Calculated properties

1. antimony trisulfide (Sb₂S₃), 2D form, constrained to the Sb₂Se₃ lattice: r²SCAN electron affinity χ 4.52 eV
2. ordered ZnS₀.₇₅Te₀.₂₅ (P3m1, trigonal): r2SCAN+D3(BJ) atomic volume 21.2 Å³/atom
3. CaIn₂Si₂ (P4mm, tetragonal), +2% biaxial strain in (001), no Poisson relaxation: AM05 computed Eg 0.00 eV
4. Ba₆PbSnO₂ (P4/mmm, tetragonal): LDA atomic volume 31.1 Å³/atom
5. MgMnTi₄O₈ (F4̄3m, cubic): GGA-PBEsol density ρ 4.400 g/cm^3, avg. NN distance rNN 1.978 Å, unit-cell parameter a 8.443 Å, average distance from the Mn site to its 4 nearest neighbors 1.942 Å
6. Ge₃Hf₃N₈ (P6̄, hexagonal): PET-OMAD-S (machine-learned potential) atomic volume 14.5 Å³/atom
7. Tl2SnCl6 (Fm-3m): PET-OMAD-S (machine-learned potential) atomic volume 26.8 Å³/atom; vs experimental value: volume = 27.53 Å³/atom (diffraction)
8. rock-salt LaS (Fm-3m): PET-OMAD-S (machine-learned potential) incompressibility 102 GPa; vs experimental value: bulk modulus = 89 GPa (powder, synchrotron X-ray diffraction in a diamond anvil cell)
9. KScO₂ (R3̄m, rhombohedral): PET-OMat-S (machine-learned potential) atomic volume 14.1 Å³/atom
10. SmHfSi (I4/mmm), at 4 GPa: GGA-PBE ΔV/V0 -5.366 %
11. Ag2Cd (I4/mmm), -1.5% biaxial strain in the (001) plane: PET-OMAD-S (machine-learned potential) strain energy 0.612 meV atom⁻¹, avg. in-plane stress (+ = tension) -0.312 GPa
12. InGaAlN₃ (Cm, monoclinic), -1.5% biaxial strain in (001), no Poisson relaxation: PBE0@PBE computed direct gap Eg,dir 3.257 eV
13. alpha-quartz silica, under 6 GPa: PET-OMat-S (machine-learned potential) atomic volume 11.7 Å³/atom; vs experimental value: SiO2 (P3221) at ambient pressure: volume = 12.55 Å³/atom (diffraction)
14. Cd3Cu5 (Pmm2): revPBE+D3 mean density of states in a window of roughly ±0.2 eV centred on EF 0.321 states/eV per atom
15. HfSnO4 (Cmmm), +1% biaxial strain in the (001) plane: GGA-PBEsol unit-cell parameter a 6.842 Å, b 6.893 Å, c 3.175 Å, density ρ 8.012 g/cm^3, avg. NN distance rNN 2.076 Å, minimum first-shell coordination distance d_min of Sn 2.082 Å
16. Ga₃PAs₂ (P3m1, trigonal), ordered, space group P3m1, 17% unlike pairs: GGA-PBEsol formation energy -0.33 eV atom⁻¹
17. GdFeCoGe₂ (I4̄m2, tetragonal): SevenNet-l3i5 (machine-learned potential) polycrystalline shear modulus in the Voigt-Reuss-Hill approximation 48.60 GPa, VRH Young's modulus 128.6 GPa, C11 182.7 GPa, C12 79.39 GPa, C13 98.38 GPa, C33 169.2 GPa
18. gamma-silicon nitride (Fd3̄m, cubic): GGA-PBE computed Eg 3.37 eV; vs experimental value: band gap = 5.05 eV (γ, spinel, direct)
19. HfS2, sheet, on the lattice of PtS2: HSE06@PBE computed direct gap Eg,dir 3.122 eV
20. PbHgSe₂ (R3m, rhombohedral): GLLB-SC hole eff. mass (directional harmonic avg.) 0.812 m_e
21. Ag₄NCl (P6̄m2, hexagonal): vdW-DF mean density of states in a window of roughly ±0.2 eV centred on EF 0.229 states/eV per atom
22. Sr₂Hf₂SiCl₅ (Immm, orthorhombic), ε_biax = -0.5% in the (010) plane: GGA-PBEsol (remark: doubtful) mean density of states in a window of roughly ±0.2 eV centred on EF 0.224 states/eV per atom
23. CdSnSeTe (P4/mmm, tetragonal): vdW-DF-cx mean density of states in a window of roughly ±0.2 eV centred on EF 0.212 states/eV per atom, mean Fermi velocity ⟨vF⟩ 6.798 10⁵ m/s
24. zinc selenide (ZnSe) (P6₃mc, hexagonal), constrained to the ZnS lattice: PBE0@PBE computed Eg 3.91 eV; vs experimental value: unstrained ZnSe (F-43m): band gap = 2.69 eV (direct)